Calculated properties

vdW-DF3-opt2 gives YSc2In2N5 (space group No. 139) a theoretical smallest direct gap of 0.494 eV. r²SCAN predicts that the MgCdS2(0 1 0) surface (space group No. 59) (13.2 Å slab) has a theoretical smallest direct gap of 1.799 eV. SCAN predicts that Al2GeO5 (space group No. 63) has a theoretical smallest direct gap of 4.835 eV. HSEsol gives the (1 1 1) facet of ceria (CeO2) (space group No. 225) (9.3 Å slab) a theoretical smallest direct gap of 3.658 eV. Experimentally, bulk CeO2 (cubic fluorite, Fm-3m) has a smallest direct gap of 3.27 eV (powder, UV-vis absorption). HSE06 predicts that the CdSnBi2(1 1 0) surface (space group No. 122) (9.5 Å slab) has a theoretical smallest direct gap of 0.616 eV. HSE06+D3(BJ) gives an ultrathin sheet of ZrSeTe (space group No. 11) (1-layer) a theoretical smallest direct gap of 0.559 eV. HSE06 predicts that the (100) surface of Si (space group C2/m) (12.0 Å film, hydrogen-capped) has a theoretical smallest direct gap of 1.612 eV and a surface energy relative to the bulk and H2 molecules of 0.021 J/m². Experimentally, bulk Si (phase not stated) has a smallest direct gap of 3.4 eV (4.2 K, at the Γ point). HISS+SOC gives the InGa2P3(1 0 0) surface (space group No. 5) (11.8 Å slab) a theoretical smallest direct gap of 2.184 eV. HSE06 predicts that a slab model of the (100) surface of BeZn2Te3 (t_film ≈ 8 Å, surface ∥ parent {110}_cubic, outermost Te → S) has a theoretical smallest direct gap of 2.374 eV. PBEsol predicts that the In2Ga2AlSb5(1 0 0) surface (space group No. 119) (8.9 Å slab) has a theoretical smallest direct gap of 0.579 eV. r2SCAN+D3(BJ) predicts that a sheet of Li2HfCl6 (space group R-3) (2 layers) has a theoretical smallest direct gap of 4.781 eV. WC predicts that Rb5Cl4I (space group No. 139) has a theoretical smallest direct gap of 4.178 eV.